DFT results

1. Eu₃CdO₄ (space group Pm-3m): PBEsol+U magnetization M 2.60 Bohr magnetons per atom
2. Rb₃Mn₈O₁₇ (space group Cm): r2SCAN magnetization M 0.89 Bohr magnetons per atom
3. Hf₂NbCr₂N₅ (space group R3m), (0001) plane strained biaxially by -3%: PBE magnetization M 0.44 Bohr magnetons per atom
4. bcc Fe (space group Im-3m), [001] axis strained by +2.4%, remaining dimensions unchanged: PBE magnetization M 2.12 Bohr magnetons per atom; vs observed: unstrained Fe (bcc, Im-3m): saturation moment per atom 2.2 μB
5. HfVO₄ (space group Pmc2₁), +0.5% uniaxial strain parallel to [001]: PBE magnetization M 0.17 Bohr magnetons per atom
6. Cr2V4O13 (space group Fmmm): r2SCAN magnetization M 0.32 Bohr magnetons per atom
7. Mn₂PBr (space group R-3m): PBEsol (remark: not the ground state) magnetization M 1.38 Bohr magnetons per atom
8. MnTe₂ (space group Pa-3): HSE06 magnetization M 1.29 Bohr magnetons per atom
9. Mn2VSbTe5, sheet: PBE magnetization M 1.26 Bohr magnetons per atom
10. MnNi₂Sb (space group P6₃/mmc): WC magnetization M 1.03 Bohr magnetons per atom; vs observed: MnNi2Sb (Fm-3m): saturation moment per atom 0.925 μB (low-temperature magnetization)
11. PdFe (space group Pm-3m): WC (remark: not the ground state) magnetization M 1.69 Bohr magnetons per atom; vs observed: PdFe (disordered fcc, Fm-3m): saturation moment per atom 1.5 μB (298 K, atomically disordered)
12. NbV₃O₈ (space group Cmmm): SCAN magnetization M 0.33 Bohr magnetons per atom
13. CrBr2 (space group P-1): rev-vdW-DF2 magnetization M 0.00 Bohr magnetons per atom
14. Ni (space group Fm-3m): PBE magnetization M 0.61 Bohr magnetons per atom; vs observed: saturation moment per atom 0.616 μB (near 0 K)
15. Fe2CoPdNi4 (space group Pmmm): PBE magnetization M 1.28 Bohr magnetons per atom
16. CrAsSe₄, 2D sheet, biaxially strained in plane by +3%: PBEsol magnetization M 0.34 Bohr magnetons per atom
17. Y10FeAl3 (space group P63/mmc): PBE magnetization M 0.00 Bohr magnetons per atom
18. NiPd (space group P-3m1): PBEsol magnetization M 0.48 Bohr magnetons per atom
19. MgMnOS (space group Cm): r2SCAN magnetization M 0.00 Bohr magnetons per atom
20. CsK₂Co₂F₉ (space group P6₃/mmc): r2SCAN magnetization M 0.57 Bohr magnetons per atom
21. VNbAs₂Cl₂ (space group P2/m), (010) plane strained biaxially by +3%: r2SCAN magnetization M 0.00 Bohr magnetons per atom
22. V₂Te₃ (space group R-3), (0001) plane strained biaxially by +1%: optB86b-vdW magnetization M 0.81 Bohr magnetons per atom
23. Mn3Zn9B5 (space group P-62m): PBE magnetization M 0.35 Bohr magnetons per atom
24. SrZnVO₄ (space group I4mm): HSE06 magnetization M 0.14 Bohr magnetons per atom